Computed values

B-Nb2O5 (C2/c), temperature: 300 | HSE06 | lattice thermal conductivity in its best direction at 300 K by the Boltzmann equation in HSE06: 7.95 W/(m K) | mean lattice thermal conductivity with one isotope of each element at 300 K by the Boltzmann equation in HSE06: 6.81 W/(m K) | share of the heat-carrying phonons' scattering that is by four-phonon collisions at 300 K by the Boltzmann equation in HSE06: 5.0 % | free path beyond which half of the heat is carried at 300 K by the Boltzmann equation in HSE06: 28.1 nm | lattice thermal conductivity along a at 300 K by the Boltzmann equation in HSE06: 6.74 W/(m K) | lattice thermal conductivity along b at 300 K by the Boltzmann equation in HSE06: 6.95 W/(m K) [measured: Nb2O5 (amorphous): thermal conductivity 1.1 W/(m K) (film, 298 K, after heating to 500 C, picosecond thermoreflectance)]
Ho2O2Se (P-3m1) | HSE06 | lattice thermal conductivity in its best direction at 300 K by the Boltzmann equation in HSE06: 16.70 W/(m K)
argutite (germanium oxide), temperature: 300 | HSE06 | lattice thermal conductivity in its best direction at 300 K by the Boltzmann equation in HSE06: 62.84 W/(m K) | mean lattice thermal conductivity with one isotope of each element at 300 K by the Boltzmann equation in HSE06: 48.95 W/(m K) | share of the heat-carrying phonons' scattering that is by four-phonon collisions at 300 K by the Boltzmann equation in HSE06: 2.0 % | free path beyond which half of the heat is carried at 300 K by the Boltzmann equation in HSE06: 64.1 nm | lattice thermal conductivity along a at 300 K by the Boltzmann equation in HSE06: 38.30 W/(m K) | lattice thermal conductivity along b at 300 K by the Boltzmann equation in HSE06: 38.30 W/(m K) [measured: GeO2 (P42/mnm): thermal conductivity 52.9 W/(m K) (film, 1100 nm, along c, 300 K, time-domain thermoreflectance)]
lanthanum stannate pyrochlore, temperature: 300 | HSE06 | lattice thermal conductivity in its best direction at 300 K by the Boltzmann equation in HSE06: 6.53 W/(m K) | mean lattice thermal conductivity with one isotope of each element at 300 K by the Boltzmann equation in HSE06: 6.57 W/(m K) | share of the heat-carrying phonons' scattering that is by four-phonon collisions at 300 K by the Boltzmann equation in HSE06: 6.0 % | free path beyond which half of the heat is carried at 300 K by the Boltzmann equation in HSE06: 114.2 nm | lattice thermal conductivity along a at 300 K by the Boltzmann equation in HSE06: 6.53 W/(m K) | lattice thermal conductivity along b at 300 K by the Boltzmann equation in HSE06: 6.53 W/(m K)